DFT results

Q: What does CHGNet 0.3.0 (machine-learned potential) give for half-Heusler BiPtEr (-2% biaxial strain parallel to (001))?
A: The average volume per atom is 25 A^3/atom.

Q: What does DFT (r2SCAN) give for lithium silver chloride (Li4AgCl5) (R3m) (under uniaxial strain of -1% in the [1-100] direction)?
A: The mean ε_trans is 0.359 %.

Q: What does PET-OMat-S (machine-learned potential) give for Co3N (P6322) (-0.75% biaxial strain in the (11-20) plane)?
A: The lowest optical phonon frequency at Γ (imaginary shown as negative) is 138.8 1/cm.

Q: What does hybrid DFT (HSE06) give for lanthanum cadmium tin germanide (LaCd2SnGe) (I4mm) (lattice parameters set to LaAg2SnGe values)?
A: The DOS near EF (about ±0.2 eV) is 0.328 states/eV per atom.

Q: What does HSE03 give for lutetium boride (Lu2B) (Fm-3m)?
A: The average volume per atom is 21 A^3/atom.

Q: What does hybrid DFT (HSE06) give for calcium zinc oxide (CaZn4O5) (C2/m)?
A: The ρ is 6.018 g/cm^3, the average distance from each atom to its closest neighbor is 2.099 Å, the lattice parameter along the a axis is 10.22 Å, the b is 3.098 Å, the unit cell dimension c is 7.604 Å and the interaxial angle β in the conventional cell is 119.0 °.

Q: What does DFT (PBEsol) give for thorium thallium indium fluoride (ThTlInF6) (P-6) (under biaxial strain of +3% in the (0001) plane, other dimensions fixed)?
A: The E_strained − E_unstrained is 9.759 meV atom⁻¹ and the mean in-plane normal stress in the tension-positive convention is 2.821 GPa.

Task: estimate the DFT (r2SCAN) result for ordered Mg0.5Zn0.5Se (R-3m) (+2% biaxial strain parallel to (0001)).
Answer: average volume per atom 20 A^3/atom

Q: What does DFT (PBEsol) give for intermetallic AuAg5 (P-62m)?
A: The DOS near EF (about ±0.2 eV) is 0.291 states/eV per atom, the direction-averaged ωp is 8.122 eV, the bare in-plane plasma frequency ωp,ab is 8.092 eV, the Drude plasma energy ħω_p along the c axis is 8.181 eV, the product of resistivity and electron mean free path, averaged over directions is 9.363 10⁻¹⁶ Ω m² and the in-plane ρ0 × λ (⊥ c) is 9.270 10⁻¹⁶ Ω m².

Task: estimate the DFT (r2SCAN) result for copper gallium iodide (CuGaI4) (I-4) (P = 2 GPa).
Answer: average volume per atom 33 A^3/atom
Experimentally, CuGaI4 (I-4) at ambient pressure has a volume of 35.91 Å³/atom (diffraction).

Task: estimate the PET-OMat-S (machine-learned potential) result for intermetallic TiCuAl2 (Imm2) (lattice parameters set to CoCuAl2 values) (remark: without LO-TO splitting).
Answer: ω_max(Γ) 485 1/cm

Q: What does PBEsol+D3(BJ)+SOC give for YNaSSe (R3m)?
A: The average volume per atom is 22 A^3/atom.

Task: estimate the DFT (LDA) result for rock-salt AgCl.
Answer: average volume per atom 19 A^3/atom
In experiments on it, the volume is 21.33 Å³/atom (diffraction).

Task: estimate the GAM result for HfGe3O8 (P2/m).
Answer: enthalpy of formation -1.8 eV atom⁻¹

Q: What does hybrid DFT (HSE06) give for intermetallic MgFePt2 (P4/mmm)?
A: The average volume per atom is 15 A^3/atom.

Q: What does EAM (force field) give for intermetallic TaWCo6 (P4/mmm)?
A: The lowest optical phonon frequency at Γ (imaginary shown as negative) is 115.0 1/cm.

Q: What does HISS give for MgZn3S2Se2 (R-3m) (on the lattice of MgCd3S2Se2)?
A: The theoretical min. direct gap is 1.099 eV.

Task: estimate the hybrid DFT (HSE06) result for barium platinum phosphide (BaPt2P4) (Immm).
Answer: theoretical band gap Eg 0.0 eV

Task: estimate the r2SCAN0 result for beryllium sulfide (BeS) (P42/mnm).
Answer: theoretical band gap Eg 5.3 eV
When BeS (F-43m) is measured, the band gap is 5.5 eV.

Task: estimate the DFT (PBEsol) result for TaLi3S3Te (R3m).
Answer: enthalpy of formation -1.0 eV atom⁻¹

Task: estimate the DFT (r2SCAN) result for yttrium ruthenium phosphide (YRuP) (P-62m).
Answer: average volume per atom 17 A^3/atom

Task: estimate the HSE12s result for La4P3Se (I4/mmm) (lattice parameters set to Y4P3Se values).
Answer: DOS near EF (about ±0.2 eV) 0.190 states/eV per atom

Q: What does DFT (r2SCAN) give for ordered Ta2Ge0.5Si0.5 (I422) (lattice parameters set to Hf4GeSi values)?
A: The average distance from each atom to its closest neighbor is 2.727 Å and the average of the 15 shortest interatomic distances from the Ta site is 3.187 Å.

Q: What does DFT (LDA) give for Zn3Be3Se5Te (P3m1) (remark: doubtful: it includes the strain energy of another functional's geometry)?
A: The enthalpy of formation is -0.6 eV atom⁻¹.